{"compound": "CoPd₂Se₂", "space_group": "Ibam", "method": "DFT-r2SCAN", "net magnetization [Bohr magnetons per atom]": 0.0}
{"compound": "KMnTe₂", "space_group": "I4̄m2", "method": "r²SCAN+rVV10", "volume per atom [Å³/atom]": 33}
{"compound": "KTl2CrF6", "space_group": "Fm-3m", "method": "r²SCAN+U", "calculated density [g/cm³]": 5.98, "decomposition energy (negative if stable) [meV per atom]": -2}
{"compound": "NiPdH₂", "space_group": "P4/mmm", "method": "DFT-r2SCAN", "volume per atom [Å³/atom]": 8}
{"compound": "WMnBe", "space_group": "P-62m", "method": "a learned potential, on a structure that the potential relaxed and DFT didn't", "V_MLIP (MLIP-relaxed geometry, not DFT-relaxed) [Å³/atom]": 11.19, "energy of formation ΔE_f from a machine-learned interatomic potential at the geometry optimized with that potential rather than DFT [eV/atom]": -0.082, "ΔE_MLIP vs. competing phases (MLIP-relaxed, not DFT-relaxed) [meV per atom]": 53}
{"compound": "KNaPtH4", "space_group": "Pmmm", "method": "r²SCANh", "net magnetization [Bohr magnetons per atom]": 0.0}
{"compound": "KRuO₃", "space_group": "R3̄", "method": "DFT-r2SCAN", "largest atomic magnetic moment [μB]": 1.59, "magnetic polarization J [T]": 0.48}
{"compound": "RbPdSn₃", "space_group": "P6₃/mmc", "method": "r²SCAN+rVV10", "volume per atom [Å³/atom]": 27}
{"compound": "NaLuF4", "space_group": "I41/amd", "method": "PBEsol, fully quasi-harmonic", "PBEsol orientation-averaged coefficient of linear thermal expansion α at 300 K in the full quasiharmonic approximation [ppm/K]": 32.8}
{"compound": "K₃TaS₄", "space_group": "I4̄3m", "system": "gap: G0W0", "method": "the Bethe-Salpeter equation (on r²SCAN's bands, from G0W0's gap)", "theoretical excitation energy of the lowest bright exciton (using the G0W0 quasiparticle gap) [eV]": 3.61}
{"compound": "LiCuGe", "space_group": "Pnma", "method": "DFT-r2SCAN", "E_f [eV/atom]": -0.2}
{"compound": "Co₄BP₃", "space_group": "Pm", "method": "DFT-r2SCAN", "elastic shear modulus [GPa]": 146, "Young's modulus E [GPa]": 361}
{"compound": "Rb₂SrSbI", "space_group": "P4/nmm", "method": "optB86b-vdW", "volume per atom [Å³/atom]": 47}
{"compound": "PbVOF₅", "space_group": "Ima2", "method": "DFT-PBE", "calculated density [g/cm³]": 2.82, "decomposition energy (negative if stable) [meV per atom]": 35, "E_coh [eV/atom]": 4.72}
{"compound": "Na₃W₄O₁₃", "space_group": "I4/mmm", "method": "DFT-r2SCAN", "net magnetization [Bohr magnetons per atom]": 0.0}
{"compound": "RbCuSe", "space_group": "P6₃/mmc", "method": "DD-r²SCANH with spin-orbit coupling", "theoretical energy band gap [eV]": 1.4}
{"compound": "Ba₃ZnMn₂O₆", "space_group": "C2", "method": "DFT-HSE06", "theoretical energy band gap [eV]": 2.8}
{"compound": "SiH₅SBr", "space_group": "Cm", "method": "r²SCAN+rVV10", "E_f [eV/atom]": -0.2}
{"compound": "ScF₃", "space_group": "P3̄m1", "experiment": "ScF3 (Pm-3m): bulk modulus = 61 GPa (290 K, neutron powder diffraction)", "method": "DFT-r2SCAN", "incompressibility [GPa]": 111}
{"compound": "Li₄Co₃Cr₂O₁₀", "space_group": "R3̄m", "method": "DFT-r2SCAN", "volume per atom [Å³/atom]": 9}
{"compound": "CsCdBS₃", "space_group": "Aem2", "method": "DFT-HSE06", "theoretical minimum direct energy gap [eV]": 3.33}
{"compound": "AlO(OH)", "space_group": "R3m", "experiment": "AlO(OH) (diaspore, Pnma): density = 3.4 g/cm³", "method": "HSE06+D3", "theoretical minimum direct energy gap [eV]": 8.22, "calculated density [g/cm³]": 3.25, "decomposition energy (negative if stable) [meV per atom]": 22}
{"compound": "Cu2HgI4", "space_group": "I-42m", "method": "r²SCAN+rVV10", "E_f [eV/atom]": -0.2}
{"compound": "Dy₃Mg₂MoS₈", "space_group": "P4̄3m", "method": "DFT-r2SCAN", "volume per atom [Å³/atom]": 23}